Computed values

At the r2SCAN+SOC level, Al2AsGa2N3 in Cm shows a theoretical energy gap of 0.00 eV.

At the HSE06 level, Sb2Sc3Zr in P-4m2 shows a theoretical energy gap of 0.00 eV.

According to LDA, ordered Hf0.5Ti1.5Ga in P-3m1 has a theoretical energy gap of 0.00 eV.

At the HSE06 level, AlLiSe2 in P-4m2 shows a theoretical energy gap of 2.91 eV. In experiments on AlLiSe2 (Pna21), the band gap is 3.6 eV (powder, optical band gap).

At the HSE06 level, AlO3PSe in P1 shows a theoretical energy gap of 4.98 eV.

At the LDA level, Cd3GaIn2P3Se3 in Cm (P = 3 GPa) shows a theoretical energy gap of 0.65 eV.

At the DD-RSH-CAM level, rock-salt OZn shows a theoretical energy gap of 3.72 eV. Experiment gives OZn (P63mc) a band gap of 3.4 eV.

At the LDA level, ordered Si0.25Sn0.75O2 in C2/m shows a theoretical energy gap of 1.54 eV.

According to HSE06, Al2PAs in I-42d has a theoretical energy gap of 2.17 eV.

At the HSE06 level, CdSb2 in I4122 shows a theoretical energy gap of 0.38 eV.

At the r2SCAN+rVV10 level, PbSSeZn in P63mc (P = 1 GPa) shows a theoretical energy gap of 0.78 eV.

According to HSE06, IrNiW2 in Pmmm (cell parameters taken from W2IrPt) has a theoretical energy gap of 0.00 eV.